With HSE03, we obtain for Pb₅STe₄ (I4/mmm, #139) a calculated band gap Eg of 0.56 eV.

Calculations on GeSi15 (Amm2) (-0.8% biaxial strain in the (010) plane) with GGA-PBEsol yield a calculated band gap Eg of 0.32 eV.

With GW (G₀W₀@PBE), we obtain for vacancy-ordered double perovskite PtCs₂Cl₆ a calculated band gap Eg of 4.37 eV. Experimentally, it has an optical gap of 2.16 eV (powder).

Calculations on ZrAl₂PbO₆ (R32, #155) with GGA-PBEsol yield a calculated band gap Eg of 2.15 eV.

With r²SCAN, we obtain for InBa₂SbO₆ (P4/mmm, #123) a calculated band gap Eg of 0.44 eV.

With r²SCAN, we obtain for LuLa₅O₉ (Cm, #8) a calculated band gap Eg of 4.27 eV.

With AM05, we obtain for RbSbF₆ (R3̄, #148) ((101̄0)-plane biaxial strain: -2.4%) a calculated band gap Eg of 4.45 eV.

Calculations on AlGa₂PAs₂ (P3m1, #156) (+1.2% [0001] uniaxial strain) with GW (G₀W₀@LDA) yield a calculated band gap Eg of 1.09 eV.

With HSE, we obtain for GeSb2S2Te2 (R3m) (+1% biaxial strain in the (0001) plane) a calculated band gap Eg of 0.91 eV.

Calculations on Ga₂ZnSe₄ (I4̄, #82) (lattice fixed to that of CdGa₂Se₄) with HSE06@PBE yield a calculated band gap Eg of 2.02 eV. Measurements on unstrained Ga2ZnSe4 (defect chalcopyrite, I-4) find a band gap of 2.2 eV (298 K, approximate).

Calculations on Ge₄SSe₂Te (Pm, #6) with PBE0@PBE yield a calculated band gap Eg of 1.65 eV.

Calculations on GaCu₂ScO₄ (P3̄m1, #164) with WC yield a calculated band gap Eg of 1.03 eV.